Computed values

With HSE06, we obtain for CuVN2 (R-3m) a ΔE_f of -0.09 eV/atom.
With PBEsol+DMFT, we obtain for Au4 Ni1 (I4/m, No. 87) a maximum long-time d-shell magnetic moment in the paramagnetic phase of 0.460 μB, a maximum equal-time d-shell moment of 1.010 μB and a quasiparticle mass enhancement of 2.182.
Calculations on F4 K2 O2 W1 (C2/m, No. 12) with vdW-DF2 yield a ΔE_f of -2.84 eV/atom.
Calculations on Pd2 Pt1 Sn1 (P4/mmm, No. 123) ((001) plane strained biaxially by -3%) with r²SCAN (remark: without LO-TO splitting) yield a highest Γ-point phonon frequency of 219 1/cm.
Calculations on 3R-MoSe2 (R3m) with HSE06+D3(BJ) yield a calculated lowest direct bandgap of 1.910 eV. In experiments on MoSe2 (2H, P63/mmc), the smallest direct gap is 1.6 eV.
Calculations on ZnY2 (P4/mmm) with PET-MAD-S 1.6 (machine-learned potential) (remark: without LO-TO splitting) yield a highest Γ-point phonon frequency of 148 1/cm.
Calculations on RbBrF6 (R-3m) (+3% biaxial strain in the (10-10) plane) with WC (remark: without LO-TO splitting) yield a highest Γ-point phonon frequency of 533 1/cm. As measured, unstrained RbBrF6 (R-3) has a highest zone-centre phonon of 564 cm⁻¹ (powder, Raman spectroscopy at room temperature).
With AM05, we obtain for Cd1 Mg1 Se5 Zn3 (Imm2, No. 44) a ΔE_f of -0.69 eV/atom.
With PET-MAD-S 1.6 (machine-learned potential), we obtain for Ge2 Pb2 Sn1 (Cm, No. 8) (remark: without LO-TO splitting) a highest Γ-point phonon frequency of 240 1/cm.
With PBEsol, we obtain for Ag1 Au3 Sc2 (P4mm, No. 99) a lowest ω_opt(Γ) (< 0 if imaginary) of 70.41 1/cm, a ρ_ph(300 K) in the ab plane of 9.352 μΩ cm, a ρ_c (phonon-limited, 300 K) of 14.29 μΩ cm, an electron-phonon mass enhancement parameter λ of 0.150 and a 300 K electron mean free path of 17.18 nm.
Calculations on Al2 B1 In1 Sb4 (R3m, No. 160) with MACE-MPA-0 (machine-learned potential) (remark: without LO-TO splitting) yield a highest Γ-point phonon frequency of 452 1/cm.
Calculations on Al1 In3 Sb4 (Amm2, No. 38) with PBEsol (remark: doubtful: the gap is so narrow that the bands may be crossed or inverted) yield a calculated band gap of 0.02 eV.